Computed values

| Compound | Symmetry | Case | experimental value | Theory | Remark | Result |
|---|---|---|---|---|---|---|
| ScSb | P6$_3$/mmc | at 1 gigapascals | ScSb (Fm-3m) at ambient pressure: volume 24.87 Å³/atom (diffraction) | PET-OMat-S (machine-learned potential) | - | V/N 26 A^3/atom |
| AlBN2 | Cm | -0.75% biaxial strain in the (001) plane | - | rev-vdW-DF2 | without LO-TO splitting | highest Γ-point phonon frequency 1123 cm⁻¹ |
| Ag$_4$ZrMg$_3$ | P4/mmm | - | - | LDA | - | V/N 18 A^3/atom |
| In2GaAlP4 | #6 | - | - | LDA | - | V/N 22 A^3/atom |